Task: estimate the an independent-particle absorption spectrum (r²SCAN, shifted to HSE06's gap) result for CaBe₂N₂ (P-3m1).
Answer: independent-particle electronic dielectric constant 4.80, independent-particle birefringence Δn in the long-wavelength limit 0.108, independent-particle refractive index in the long-wavelength limit 2.19, Abbe's number 26.7, difference in optical absorption threshold between polarizations 0.27 eV and theoretical blueshift of the optical absorption onset from the electronic band gap 1.15 eV

Task: estimate the HSE06 result for ordered Cd₀.₅Zn₀.₅GeO₃ (P-3).
Answer: theoretical smallest direct gap 3.71 eV and calculated density 6.51 g/cm3

Task: estimate the r²SCAN+rVV10 result for CsTaB₆O₁₂ (P-31c).
Answer: formation energy per atom -2.69 eV per atom

Task: estimate the r2SCAN result for Ti₂O (dititanium monoxide) (R-3m).
Answer: mean atomic volume 12.1 Å³/atom

Task: estimate the PBEsol result for V₂ReAl₂Si₄ (C222).
Answer: lowest zone-center optical phonon frequency 110 1/cm, maximum zone-center phonon frequency without the nonanalytic correction 460 1/cm and root-mean-square vibrational frequency 299 1/cm

Task: estimate the DD-r²SCANH with spin-orbit coupling result for Cs₂MgI₄ (I4/mmm).
Answer: DD-r²SCANH direct–fundamental gap difference Eg,dir − Eg 0.14 eV

Task: estimate the r2SCAN result for Cu5Al (C2/m).
Answer: formation energy per atom -0.13 eV per atom

Q: What does r²SCAN, of the electrons alone, at long wavelengths give for Na4SnO3 (Cc)?
A: The refr. index is 1.867 and the birefringence is 0.047.

Q: What does PBE give for Pd3TlInSe2 (R-3m)?
A: The mean atomic volume is 21.4 Å³/atom.

Q: What does r²SCAN+rVV10 give for Ni₂AlTe₂ (R-3m)?
A: The mean atomic volume is 19.5 Å³/atom.

Task: estimate the r²SCAN+rVV10 result for CdSb₇As (Cm) (no spin).
Answer: formation energy per atom 0.05 eV per atom

Q: What does r2SCAN give for Th₇In₉ (Amm2)?
A: The formation energy per atom is -0.41 eV per atom.

Q: What does r²SCAN+rVV10 give for Ba(SeCN)₂ (C2/c)?
A: The net magnetic moment μ is 0.00 Bohr magnetons per atom.

Q: What does r2SCAN give for GaOBr (Pmmn)?
A: The high-frequency dielectric constant is 3.93.

Q: What does r²SCAN+rVV10 give for Ti₂O₃(C₂O₄) (P2/m)?
A: The formation energy per atom is -2.30 eV per atom.

Q: What does r2SCAN give for RbCu₄Se₃ (P4/mmm)?
A: The net magnetic moment μ is 0.00 Bohr magnetons per atom.

Task: estimate the r2SCAN result for LuPtSn (P-62m).
Answer: calculated density 13.01 g/cm3, ΔE vs. competing phases -137 meV atom⁻¹, atomization energy per atom 5.55 eV per atom and DOS at EF 0.29 per eV per atom

Task: estimate the anisotropic Eliashberg theory in PBEsol result for Th₂Tl (I4/mcm).
Answer: Tc obtained by solving the anisotropic Eliashberg equations 0.5 K

Q: What does r2SCAN give for K₂NaZn₃P₃ (P-6m2)?
A: The calculated density is 3.13 g/cm3, the ΔE vs. competing phases is 17 meV atom⁻¹ and the atomization energy per atom is 2.49 eV per atom.

Q: What does r2SCAN give for CaCo2Si2 (I4/mmm)?
A: The electrical resistivity due to phonon scattering at 300 K in the direction of highest conductivity, calculated with r²SCAN is 8.44 μΩ·cm, the resistivity anisotropy ρ_max/ρ_min (r2SCAN) is 1.68, the electrical resistivity due to phonon scattering at 77 K, calculated with Ziman's formula and the r2SCAN functional is 1.06 μΩ·cm, the phonon-limited (1/ρ)(dρ/dT) at T = 300 K from r2SCAN is 0.406 % per K, the Drude relaxation time at 300 K is 24.9 fs and the ħω_p (r²SCAN) is 4.12 eV.

Q: What does r²SCAN with independent particles and HSE06's gap give for LiMoAsO₆ (R3)?
A: The independent-particle electronic dielectric constant is 5.85, the Abbe's number is 11.6, the difference in optical absorption threshold between polarizations is 0.01 eV, the photovoltaic efficiency limit for an absorber thickness of 500 nm is 0.4 % and the α at λ = 589 nm is 0.00 per μm.

Q: What does HSE06 give for LiNbO₂F₂ (I-4m2)?
A: The theoretical band gap Eg is 3.15 eV.

Q: What does HSE06 give for Na2C2O4 (Fddd)?
A: The theoretical smallest direct gap is 6.47 eV.

Q: What does r2SCAN give for LiMnSb (P4/nmm)?
A: The average electron effective mass is 1.46 m0.

Q: What does r²SCAN, for one domain at 0 K give for Na₂PtF₆ (sodium hexafluoroplatinate(IV)) (P321)?
A: The absolute value of the piezoelectric charge constant d33 along the c axis is 0.0 pC/N.

Task: estimate the r2SCAN result for Na₃HSe₂ (R3c).
Answer: calculated density 2.66 g/cm3, ΔE vs. competing phases 35 meV atom⁻¹ and atomization energy per atom 2.72 eV per atom

Experimentally, SrNiO2 (Cmcm) has a volume of 14.34 Å³/atom (diffraction).
Q: What does r²SCAN+U give for SrNiO₂ (Fd-3m)?
A: The mean atomic volume is 12.5 Å³/atom.

When Sr3P2 (phase not stated) is measured, the formation enthalpy is -152 kcal/mol (298 K).
Task: estimate the r2SCAN result for Sr3P2 (P-3m1).
Answer: formation energy per atom -1.25 eV per atom

Task: estimate the r2SCAN result for PbGeTeO6 (P312).
Answer: electronic contribution to the dielectric constant from r2SCAN 4.07

Experiment gives CuS (P63/mmc) a density of 4.68 g/cm³ and a cohesive energy of 670.2 kJ/mol (standard enthalpy of atomisation at 298 K).
Task: estimate the r²SCAN+rVV10 result for CuS (cupric sulfide) (P-3m1).
Answer: calculated density 4.79 g/cm3, atomization energy per atom 3.85 eV per atom and DOS at EF 0.269 per eV per atom

Q: What does PBEsol give for Ac₂Cu₂I (P-6m2)?
A: The clean-limit coherence length is 3154 nm, the product λ⟨ω²⟩ of EPC constant and mean square phonon frequency is 41 meV², the London penetration depth λL in the clean limit is 73 nm and the logarithmically averaged phonon energy ħω_log is 7.1 meV.

Task: estimate the r²SCAN+rVV10 result for ZnHfN₂ (P3m1).
Answer: net magnetic moment μ 0.00 Bohr magnetons per atom